Calculations on a neutral Sc vacancy in ScGaAlN3 (Cmc21) (24-atom cell) with DFT (r2SCAN) yield a total spin moment per cell of 3 Bohr magnetons and a largest atomic spin magnetic moment of 0.917 Bohr magnetons.
With DFT (PBEsol), we obtain for the (1 1 0) surface of ordered Ta0.5Nb0.5W (Fm-3m, No. 225) (11.3 Å film) a density of states within about 0.2 eV of the Fermi energy of 0.787 states/eV per atom.
With hybrid DFT (HSE06), we obtain for the Al_Mg defect in MgZn3Si2O8 (Imm2, No. 44) (1 in 4) (remark: doubtful: it includes the strain energy of another functional's geometry) a substitution energy of 2.08 eV.
Calculations on the (110) surface of ZrIrNiAl (F-43m) (4.4 Å film) with DFT (r2SCAN) yield a calculated energy band gap of 0.00 eV.
Calculations on a (101)-oriented film of WRh3Al2 (about 11 Å thick ({301} on the underlying tetragonal axes), with Ti for the outermost Al) with DFT (PBEsol) yield an E_vac − EF of 3.84 eV.
Calculations on the Cl_Se defect (site 2 of 4) in ordered W0.25Mo0.75Se2 (P-6m2, No. 187) (12.5% Cl) with TM (remark: doubtful: the moment doesn't fit the electron count, so bands are partly filled on this k-mesh) yield a total spin moment per cell of 0.815 Bohr magnetons and a largest atomic spin magnetic moment of 0.653 Bohr magnetons.
Calculations on the Br_S defect (site 2 of 3) in Cu2CdSiS4 (Pmn21, No. 31) (1 in 16) with DFT (LDA) (remark: doubtful: it includes the strain energy of another functional's geometry) yield a substitution energy of 1.80 eV.
Calculations on the v_Ru⁰ defect in HfCrRuAl (F-43m, No. 216) (32-atom cell, from the pure elements) with hybrid DFT (HSE06) (remark: doubtful: it includes the strain energy of another functional's geometry) yield an energy of formation of 3.56 eV.
With r2SCAN+rVV10, we obtain for CrSeBr (P3m1, No. 156) an atomic volume of 23.1 Å3/atom.
Calculations on the v_Sn⁰ defect (next to 5 S and 1 Se) in a sheet of Sn2PtS5Se (27-atom cell, from the pure elements) with r2SCAN+SOC (remark: doubtful: it includes the strain energy of another functional's geometry) yield an energy of formation of 4.21 eV.
Calculations on the (1 0 0) surface of Pd8Au2Te (C2/m, No. 12) (6.9 Å film) with r2SCAN+SOC (remark: doubtful: it includes the strain energy of another functional's geometry) yield a surface formation energy of 1.62 J/m^2.
Measurements on TbPo (Fm-3m) find a = 6.254 Å (diffraction). Calculations on TbPo (Fm-3m, No. 225) with DFT (PBEsol) yield a lattice parameter a of 6.331 Å, a mass per unit volume of 9.632 g/cm³, an average nearest-neighbour interatomic distance of 3.165 Å and a minimum interatomic distance of 3.165 Å.
With hybrid DFT (HSE06), we obtain for a (111)-oriented film of ordered Mg2Si0.25Sn0.75 (about 12 Å thick, with Cd for the outermost Mg) a calculated energy band gap of 0.28 eV.
With DFT (r2SCAN), we obtain for the (0001) surface of MoPd2 (R-3m, No. 166) (6.7 Å film) an E_vac − EF of 4.16 eV.
Calculations on the Sn_Al defect (site 1 of 2) in ordered AlAs0.25Sb0.75 (I-42m, No. 121) (1 in 16) with DFT (r2SCAN) yield a lattice parameter a of 6.095 Å, a unit cell dimension c of 24.25 Å, an average distance from the dopant site to its 4 nearest neighbors of 2.828 Å and an atomic volume change ΔΩ/Ω0 of 1.686 %.
With PET-OMat-S (machine-learned potential), we obtain for K2MnI3Cl3 (Fmm2) an atomic volume of 34.5 Å3/atom.
Calculations on the In_Al defect in C38-type MnAlGe (1 in 8) with DFT (r2SCAN) yield a substitution energy of 0.90 eV.
Calculations on a sheet of TeSe2 with r2SCAN+D3(BJ)-ATM yield an ionization potential of 5.74 eV.
With vdW-DF3-opt2, we obtain for the (100) surface of WPtNi (I4mm) (5.4 Å film) a density of states within about 0.2 eV of the Fermi energy of 1.219 states/eV per atom.
With DFT (r2SCAN), we obtain for the Mg_Sr defect in infinite-layer SrCuO2 (P4/mmm, No. 123) (1 in 8) a lattice parameter a of 3.885 Å, a unit cell dimension c of 3.393 Å, an average distance from the dopant site to its 8 nearest neighbors of 2.425 Å and an atomic volume change ΔΩ/Ω0 of -2.628 %.
Calculations on the Ge_V defect in B2 VRu (6.25% Ge) with DFT (PBEsol) yield a density of states within about 0.4 eV of the Fermi energy of 1.427 states/eV per atom, a spin polarization P close to the Fermi level of 4.66 %, a total spin moment per cell of 1.61 Bohr magnetons and a largest atomic spin magnetic moment of 0.397 Bohr magnetons.
Calculations on In3BiSSeTe4 (Cm, No. 8) with r2SCAN+D3(BJ) yield an atomic volume of 29.4 Å3/atom.
With DFT (r2SCAN), we obtain for the (1 1 0) surface of B2CS (I-42d, No. 122) (7.3 Å film) a surface formation energy of 1.76 J/m^2.
Measurements on undoped PtS (P42/mmc) find an optical gap of 0.8 eV (298 K). Calculations on the Mg_Pt defect in cooperite (PtS) (12.5% Mg) with hybrid DFT (HSE06) yield a calculated largest energy gap near the Fermi level of 1.402 eV and a calculated gap between the highest occupied and lowest unoccupied levels of 1.402 eV.
With SevenNet-0+D3(BJ) (machine-learned potential), we obtain for the v_Sn⁰ defect in Mg3ZnSn2O8 (Imm2, No. 44) (28-atom cell, from the pure elements) an energy of formation of 10.61 eV.
With vdW-DF2, we obtain for V4O2H7F (P1, No. 1) a largest atomic spin magnetic moment of 1.890 Bohr magnetons.
Calculations on the Ga_Ge defect in Ti3Ge (Pm-3n, No. 223) (1 in 8) with PET-OMAD-S (machine-learned potential) yield a substitution energy of 0.56 eV.
With hybrid DFT (HSE06), we obtain for V5Se4 (I4/m, No. 87) a density of states within about 0.2 eV of the Fermi energy of 0.463 states/eV per atom.
With HSE06+D3, we obtain for a 2D slab of MgPb2I6 (C2/m, No. 12) (2 layers) an ionization potential of 6.63 eV.
Experiment gives Ca3NiMnO6 (R-3c) an ordered moment of 2.2 μB (for Mn, neutron powder diffraction). With hybrid DFT (HSE06), we obtain for Ca3NiMnO6 (R-3c) (remark: not the ground state) a largest atomic spin magnetic moment of 2.902 Bohr magnetons and a median optical transition energy of 9.464 eV.
Calculations on the Sb_Y defect in 2H-YCuO2 (P63/mmc, No. 194) (1 in 8) with DFT (PBEsol) yield a substitution energy of 6.54 eV.
With DFT (PBEsol), we obtain for the (1 1 0) surface of laurite (RuS2) (5.9 Å film) an average nearest-neighbour interatomic distance of 2.181 Å, a vertical distance between the film's topmost and bottommost nuclei of 5.687 Å and a minimum interatomic distance of 2.123 Å.